Simulation summary

formula; symmetry; system; theory; V/N [A^3/atom]; experimental value
delta-WN; P-6m2; -; PET-OMAD-S (machine-learned potential); 10.1; volume = 10.23 Å³/atom (diffraction)
ferroelectric LiNbO3; R3c; at 6 GPa; rMS-RPBEl; 10.4; LiNbO3 (R3c) at ambient pressure: volume = 10.61 Å³/atom (293 K, diffraction)
CaSn₂; P3̄m1; -; GGA-PBEsol; 29.4; -
La₂Ru₂GeSi; P4mm; P = 8 GPa; GGA-PBEsol; 19.4; -
Ti₂As; P4/nmm; -; mBEEF; 15.7; -
CsRb₂Au₃As₂; R3̄m; -; r²SCAN; 31.1; -
chalcopyrite CuGaTe₂; I4̄2d; +1% strain applied along the [100] axis; HISS+SOC; 27.4; -
V3Cr2W7; Immm; -; HSE; 14.3; -
W₅Ag; Cmmm; -; r²SCAN; 16.2; -
HfNbPtS₆; P3m1; -; LDA; 18.8; -
BaSrPdAg; Amm2; +2% biaxial strain in the (001) plane; HSE; 32.9; -
NbNi2; Fd-3m; -; LDA; 12.3; -
ScNb₂B₄; Immm; -; BEEF-vdW; 10.8; -
Be₃HgTe₄; P4̄3m; biaxial ε∥ = -1.5%, (110) plane; LDA; 23.7; -
InB₄AsSb₄; R3m; -; r²SCAN; 20.6; -
cubic Fe₃O₄; -; +1.5% strain applied along the [001] axis; r2SCAN+rVV10; 10.7; unstrained Fe3O4 (Fd-3m): volume = 10.53 Å³/atom (10 K, diffraction)
CS2; Cmce; at 1.5 GPa; r2SCAN+D3(BJ); 22.4; -
ordered CdSe₀.₂₅Te₀.₇₅; Pmm2; -; HSE; 33.7; -
Pb₂TiSe₂S₂; Fmm2; -; HISS; 30.4; -
BaSiF6; R-3m; +2% uniaxial strain along [0001]; r2SCAN+SOC; 13.2; unstrained BaSiF6 (R-3m): volume = 13.08 Å³/atom (diffraction)
Ba₂Sr₂ZnCd; Amm2; -; GGA-PBEsol; 39.4; -
dhcp Pd; -; +0.8% strain applied along the [112̄0] axis; GFN1-xTB (tight binding); 15.9; unstrained Pd (Fm-3m): volume = 14.71 Å³/atom (diffraction)
ordered In₀.₂₅Ga₀.₇₅As; P4̄m2; -; PET-MAD-S 1.6 (machine-learned potential); 24.2; -
Ca₂Zn₂O₂SeTe; P3m1; -; r²SCAN; 20.0; -
AcAg2BSe3S; P1; -; SevenNet-0 (machine-learned potential); 22.7; -
Cs₂Ca₂AsSb; P4mm; -; PET-OMAD-S (machine-learned potential); 38.6; -
Rb3AgMg4Sb4; I4mm; -; MS-B86bl; 34.8; -
Sr₂Ag₂PAs; P6̄m2; P = 2 GPa; r²SCAN; 23.3; -
MgCN₂; R3̄m; -; PET-OMat-S (machine-learned potential); 11.2; -
In₄P₂AsSb; P3m1; P = 4 GPa; GFN1-xTB (tight binding); 27.0; -
TaAu; P4/nmm; -; GGA-PBEsol; 17.2; -
WOF3; Cmcm; -; optPBE-vdW; 13.2; -